Calculated properties

We ran r2SCAN meta-GGA on tetragonal MoO₅SrTl₂ (I4mm) and found that its ΔHf is -1.95 eV atom⁻¹.
We ran r2SCAN+rVV10 on CoFeO2(OH)2 (P21/c) and found that its density is 5.07 g/cc, its energy above the lowest-energy combination of other phases is 29 meV per atom and its atomisation energy per atom is 4.60 eV atom⁻¹.
As measured, KMnF4 (P21/c) has a volume of 14.23 Å³/atom (diffraction). When KMnF4 (P-1) is calculated with r2SCAN+U+rVV10, the atomic volume is 13.4 Å3/atom.
We ran DFT (PBE) on monoclinic Cr₃In₂O₁₂ (C2) (spin-unpolarized) and found that its atomic volume is 21.2 Å3/atom.
We ran r2SCAN+rVV10 on tetragonal AsSiTa (P4/nmm) and found that its density is 9.84 g/cc, its energy above the lowest-energy combination of other phases is -50 meV per atom, its atomisation energy per atom is 5.98 eV atom⁻¹ and its DOS at EF is 0.24 per eV per atom.
When double perovskite Ba₂InNbO₆ is calculated with HSE06 hybrid DFT, the magnetic moment is 0.00 μ_B/atom.
We ran PBEsol+DMFT at 600 K with U = 12 eV, paramagnetic on hexagonal BaCoO₃ (u: 12.0, double counting: following, kelvin: 600) and found that its DMFT gap in the paramagnetic phase is 0.0 eV, its DMFT long-time local moment along one axis in the paramagnetic state, maximum over sites is 1.0 Bohr magnetons and its largest DMFT instantaneous on-site magnetic moment (z component) is 1.59 Bohr magnetons.
When TiFeCo2Al2 (I4/mmm) is calculated with r2SCAN meta-GGA, the ΔHf is -0.48 eV atom⁻¹.
We ran r2SCAN meta-GGA on cubic Na₃Se₄SnTl (P4̄3m) and found that its calculated Eg is 2.09 eV.
We ran vdW-DF3-opt2 on rhombohedral BiAlO3 (R3c) and found that its ΔHf is -2.29 eV atom⁻¹.
When orthorhombic Br₄FeLi₂ (Cmmm) is calculated with r2SCAN+U, the maximum local magnetic moment is 3.64 Bohr magnetons, the magnetic polarization J is 0.00 T and the magnetic energy difference ΔE = E_other − EFM (lowest-energy other order) is -2 meV per magnetic atom.
When KBiHfS4 (Pmm2) is calculated with r2SCAN+rVV10, the ΔHf is -1.30 eV atom⁻¹.